At the r2SCAN meta-GGA level, AlRuNb4C2 (space group P-6m2) shows a mean atomic volume of 14.2 Å3/atom. According to HSE06+D3(BJ), AsPO2F6 (space group P-1) (at 4 GPa) has a mean atomic volume of 11.3 Å3/atom. According to rev-vdW-DF2, Ta3Sb (space group Pm-3m) has a mean atomic volume of 18.4 Å3/atom. As measured, Ta3Sb (Pm-3n) has a volume of 18.24 Å³/atom (diffraction). According to PET-OMat-S (machine-learned potential), CaZr2Pt2 (space group I4/mmm) has a mean atomic volume of 23.4 Å3/atom. At the r2SCAN meta-GGA level, RbKNaSb (space group P63mc) shows a mean atomic volume of 39.6 Å3/atom. According to r2SCAN meta-GGA, SnAgZn2Pd4 (space group P4/mmm) has a mean atomic volume of 15.5 Å3/atom. At the r2SCAN meta-GGA level, Mo2ZnCaO8 (space group I-4) shows a mean atomic volume of 11.9 Å3/atom. At the HSE06+D3 level, Zr3S2Se4 (space group R3) (+2% uniaxial strain along [0001]) shows a mean atomic volume of 25.6 Å3/atom. At the r2SCAN meta-GGA level, SnHfO4 (space group Pmmm) shows a mean atomic volume of 12.3 Å3/atom. According to DFT (PBEsol), SnCu2MgTe4 (space group I-4) has a mean atomic volume of 29.3 Å3/atom. According to r2SCAN meta-GGA, GaRhFeZr (space group F-43m) (at 12 GPa) has a mean atomic volume of 13.8 Å3/atom. At the SevenNet-0 (machine-learned potential) level, GaCuAg (space group P-6m2) shows a mean atomic volume of 15.4 Å3/atom. At the MACE-MPA-0 (machine-learned potential) level, NiCuLa3 (space group Cmcm) shows a mean atomic volume of 26.1 Å3/atom. According to r2SCAN meta-GGA, GeSi3O8 (space group P-4) has a mean atomic volume of 15.0 Å3/atom. According to DFT (PBEsol), Ir3Fe (space group P63/mmc) (remark: not the ground state) has a mean atomic volume of 13.4 Å3/atom. According to r2SCAN meta-GGA, AlGa3SbAs3 (space group P3m1) has a mean atomic volume of 24.3 Å3/atom.